Computed values

BaSrAgP (F-43m, No. 216) by DFT (r2SCAN) → strong-absorption onset (α = 10 μm⁻¹) 0.875 eV, reflectance at 589 nm 27.90 %, RI at 589 nm 2.574, extinction coefficient k at 589 nm 1.228, RI at 193 nm 1.225, extinction coefficient k at 193 nm 1.734
Chevrel-phase Mo3Te4, +1% uniaxial strain along [0001] by r²SCAN+D3(BJ)-ATM → volume per atom 25.8 Å^3/atom; vs experiment: unstrained Mo3Te4 (R-3): volume 24.94 Å³/atom (293 K, diffraction)
Cd2Zn6SeSTe6 (Cm, No. 8) by hybrid DFT (HSE06) → volume per atom 28.5 Å^3/atom
PbSn2ZnTe4 (P2/m) by DFT (r2SCAN) → average DOS within approximately ±0.2 eV of the Fermi level 0.159 states/eV per atom